DFT results

The (101̄0) facet of MgZnO₂ (magnesium zinc oxide) (#166) (3.5 Å thick film) was studied in HSE06+D3(BJ), where its calculated E_g^dir equals 2.933 eV. When MgZnO2 (alloy, P63mc) is measured, the band gap is 4.5 eV (film). Within revPBE, the (110) surface of NiCuSi (F-43m) (5.7 Å film) is found to have a calculated electronic band gap of 0.0 eV. Within HSE03, an arsenic substitutional on oxygen (next to 1 Ti) in Ba₂ZrTiO₆ (barium zirconium titanium oxide) (#99) (1 of 24 replaced) is found to have a calculated largest gap near E_F of 1.293 eV, a calculated HOMO-LUMO gap of 0.000 eV, a total spin moment m_s of the cell of 1 μB and a maximum atom-resolved spin moment of 0.336 μB. When undoped Ba2ZrTiO6 (alloy, Pm-3m) is measured, the band gap is 3.3 eV (diffuse reflectance). Within GGA-PBEsol, the (100) facet of RuPb₂ intermetallic (#136) (13.5 Å thick film) (remark: doubtful) is found to have an electronic DOS in a window of about ±0.2 eV centered on the Fermi energy of 0.451 states/eV per atom. Within GGA-PBEsol, a carbon substitutional on nitrogen (next to 3 Ga and 3 In) in GaAlInN₃ (gallium aluminum indium nitride) (#156) (dopant: C, 16.7%) is found to have a calculated HOMO-LUMO gap of 0.000 eV. Within SevenNet-0 (machine-learned potential), a neutral Si vacancy (site 1 of 4) in SnGeSi4N8 (Pm) (28-atom cell, from the pure elements) is found to have a formation energy E_f of 10.3 eV. GeSi₃C₃Sn (#156) was studied in PET-OMat-S (machine-learned potential), where its bulk modulus K equals 130 GPa. Within SevenNet-l3i5 (machine-learned potential), a (001)-oriented FeSi-type AuBe surface (11.6 Å thick film) is found to have a surface energy σ of 0.8 J/m2. Within HSE06@PBE, YAgTe₂ (yttrium silver telluride) (#113) is found to have a calculated E_g^dir of 1.645 eV. BaAgNiP₂ (barium silver nickel phosphide) (#119) was studied in MACE-MPA-0 (machine-learned potential) (remark: doubtful: it relaxed to a cell whose proportions differ from the given one's by over 8%), where its minimum optical phonon frequency ω_min at the Γ point (imaginary modes negative) equals 55.79 1/cm. A neutral tellurium-on-chromium antisite in a sheet of GeCrTe₃ (30-atom supercell, elemental reference states) was studied in PET-OMat-S (machine-learned potential), where its formation energy E_f equals 1.1 eV. α-LiAlO₂ (#166) was studied in SevenNet-0+D3(BJ) (machine-learned potential), where its E_f equals -2.9 eV per atom. In experiments on LiAlO2 (phase not stated), the formation enthalpy is -284.5 kcal/mol, or -3.084 eV/atom. Within GGA-PBEsol, the (112̄0) facet of TaNbN₂ (tantalum niobium nitride) (#187) (6.0 Å thick film) is found to have a vacuum work function of 3.7 eV. Within PET-MAD-S 1.6 (machine-learned potential), VNbSe₅ (vanadium niobium selenide) (#10) is found to have a V/N of 29 A^3/atom. Within r²SCAN, C substituting for N (next to 2 Nb and 4 Ta) in Ta2NbN3 (Amm2) (1 in 15) is found to have an electronic DOS in a window of about ±0.4 eV centered on the Fermi energy of 0.223 states/eV per atom. The (100) facet of La₃Sc intermetallic (#44) (3.6 Å thick film) was studied in GGA-PBEsol, where its surface energy σ equals 1.0 J/m2. PbMg₅TeSSe₄ (#8) was studied in r²SCAN, where its D_calc equals 3.887 g/cc, its ⟨d_NN⟩ equals 2.592 Å, its lattice parameter along the a axis equals 18.73 Å, its b lattice parameter equals 4.267 Å, its c-axis length equals 8.833 Å and its cell angle beta (conventional cell) equals 103.2 °. The (010) facet of TiNb₂N₃ (titanium niobium nitride) (#63) (7.6 Å thick film) was studied in r²SCAN+SOC, where its electronic DOS in a window of about ±0.2 eV centered on the Fermi energy equals 0.442 states/eV per atom. Within GGA-PBEsol, a (010)-oriented GeSi₅ surface (#44) (17.4 Å layer with hydrogen surface passivation) is found to have a calculated electronic band gap of 0.7 eV. Within TPSS, the (110) facet of ZnSe (zinc selenide) (8.0 Å thick film) is found to have a calculated E_g^dir of 2.124 eV. In the lab, bulk ZnSe (F-43m) shows a band gap of 2.6 eV (300 K). Within HSE06@PBE, YNbO₄ (yttrium niobium oxide) (#13) is found to have a calculated E_g^dir of 5.774 eV. Experiment gives YNbO4 (C2/c) an optical gap of 4.1 eV (absorbance spectrum). Within HSE, W₃MoSe₆Te₂ (#25) is found to have a calculated largest gap near E_F of 1.252 eV and a calculated HOMO-LUMO gap of 1.252 eV. Within SevenNet-l3i5+D3(BJ) (machine-learned potential), ScGa₃Al₂N₆ (scandium gallium aluminum nitride) (#8) is found to have an E_f of -1.1 eV per atom. The (100) surface of NbMo (Cmmm) (9.7 Å film) was studied in WC (remark: doubtful: it includes the strain energy of another functional's geometry), where its surface energy σ equals 3.3 J/m2.